DFT results

hexagonal AlCu (#191), -1.2% uniaxial strain along [1-100] / r2SCAN+D4 / D(E) averaged from about 0.2 eV below to about 0.2 eV above E_F 0.282 states/eV per atom / E_strain 0.768 meV per atom / uniaxial stress (tension positive) -1.458 GPa
hexagonal ZrTa2C (#194) / r2SCAN+SOC / volume 16 A^3/atom
RbMgTeI (P3m1) / WC / calculated minimum direct band gap 2.357 eV
rhombohedral aluminum monotelluride (AlTe) (#166), +1.5% biaxial strain in the (0001) plane, other dimensions held / rev-vdW-DF2 / E_strain 3.643 meV per atom / average in-plane stress (σ_xx + σ_yy)/2 (tensile > 0) 1.198 GPa
C40 CrSi2 (P6222), -1% biaxial strain in the (0001) plane / DFT-HSE06 / min. optical phonon freq. at Γ (imag. as negative) 223.2 cm^-1
In3GaSe4 (R3m), +1.5% biaxial strain in the (0001) plane / GW (G0W0 from r2SCAN) / calculated minimum direct band gap 0.936 eV
2H-tin disulfide, -1% uniaxial strain along [1-100] / r2SCAN+D3(BJ) / min. optical phonon freq. at Γ (imag. as negative) 207.3 cm^-1 / lattice thermal conductivity at 300 K, averaged over x, y and z 12.11 W/m·K / phonon thermal conductivity κ_ph in the plane normal to c at 300 K 16.93 W/m·K / lattice contribution to the c-axis thermal conductivity at 300 K 2.485 W/m·K / isotropic average of the lattice thermal conductivity tensor at 300 K in the absence of isotopic disorder 12.39 W/m·K; vs experimental value: SnS2 (P-3m1): thermal conductivity 3.45 W/(m K) (nanostructure, 16 nm, in the basal plane, 295 K, microfabricated thermoelectric measurement platform)
monoclinic molybdenum diarsenide (MoAs2) (#12), at 5 GPa / DFT-HSE06 / calculated VBM–CBM gap 0.0 eV; vs experimental value: MoAs2 (C2/m) at ambient pressure: band gap 0 eV (a metal, no gap)
rhombohedral ordered MgS0.5Te0.5 (#160) / DFT-PBEsol (remark: without LO-TO splitting) / maximum zone-center phonon frequency (no LO-TO splitting) 344 cm^-1
tetragonal SrMg2InZn (#107), on the lattice of SrMg2InSn / DFT-PBEsol / D(E) averaged from about 0.2 eV below to about 0.2 eV above E_F 0.641 states/eV per atom / direction-averaged Drude plasma frequency 5.732 eV / unscreened plasma energy in the basal plane 5.649 eV / Drude ħω_p (c-axis component) 5.895 eV / ρ × λ (directional average) 10.92 10⁻¹⁶ Ω m² / ρλ figure of merit for basal-plane transport 10.44 10⁻¹⁶ Ω m²
MgPbSe2 (P-3m1) / vdW-DF-cx (remark: without LO-TO splitting) / maximum zone-center phonon frequency (no LO-TO splitting) 259 cm^-1
orthorhombic Cu2GeSSe2 (#36), +2.4% biaxial strain in the (010) plane / DFT-r2SCAN / volume 21 A^3/atom
tetragonal SrMgTiPt2 (#119) / vdW-DF2 / incompressibility 69 GPa
hexagonal Zr2AlO (#194) / mBEEF (remark: doubtful: it includes the strain energy of another functional's geometry) / formation energy -1.5 eV per atom
trigonal tellurium (Te) (#154) / r2SCAN+D3(BJ) (remark: without LO-TO splitting) / maximum zone-center phonon frequency (no LO-TO splitting) 181 cm^-1; vs experimental value: Te (trigonal, P3121): highest zone-centre phonon 140 cm⁻¹ (300 K, Raman scattering)
Y2OS2 (Ibam) / DFT-PBEsol / electron effective mass m* 0.38 m0
Sr3V2O8 (R-3m), +1.5% biaxial strain in the (10-10) plane / r2SCAN+SOC / volume 14 A^3/atom; vs experimental value: unstrained Sr3V2O8 (R-3m): volume 14.10 Å³/atom (diffraction)
rhombohedral HgTlAs3O6 (#146) / DFT-HSE06 / min. optical phonon freq. at Γ (imag. as negative) 41.49 cm^-1
LuNiAs (P63/mmc) / SevenNet-0 (machine-learned potential) / formation energy -1.0 eV per atom
MgCu2SiS4 (I-42m), +2.25% biaxial strain in the (001) plane / PET-OMat-S (machine-learned potential) / volume 19 A^3/atom; vs experimental value: unstrained MgCu2SiS4 (Pmn21): volume 18.83 Å³/atom (293 K, diffraction)
monoclinic Ga2SSeTe (#8) / DFT-PBEsol / volume 26 A^3/atom
MgCdZn3S5 (R3m) / TASK / calculated minimum direct band gap 3.386 eV
trigonal K6O2Te (#162) / DFT-PBEsol / min. optical phonon freq. at Γ (imag. as negative) 17.45 cm^-1
Ti2WIn (P4/mmm), +2% uniaxial strain along [110] / HSE03+SOC / volume 17 A^3/atom
NaAgCdGeSe4 (I-4) / DFT-PBEsol (remark: without LO-TO splitting) / maximum zone-center phonon frequency (no LO-TO splitting) 270 cm^-1
orthorhombic Al3BP4 (#38) / DFT-HSE06 / calculated minimum direct band gap 1.817 eV
tetragonal Ag4Li2InGa (#123) / DFT-HSE06 / volume 17 A^3/atom
orthorhombic TiMoPtNi (#47), on the lattice of VMoPtNi / DFT-PBEsol / net spin moment 0.0 Bohr magnetons per atom
triclinic AuInTe2 (#1), -0.8% biaxial strain in the (001) plane / PET-OMAD-S (machine-learned potential) / volume 29 A^3/atom
orthorhombic Zn2ZrO4 (#74) / r2SCAN+D3(BJ) / volume 12 A^3/atom
trigonal lithium hexafluorosilicate (Li2SiF6) (#162) / SCAN / calculated VBM–CBM gap 9.7 eV
monoclinic PbCdSn2Te4 (#10) / SCAN (remark: doubtful: it includes the strain energy of another functional's geometry) / formation energy -0.3 eV per atom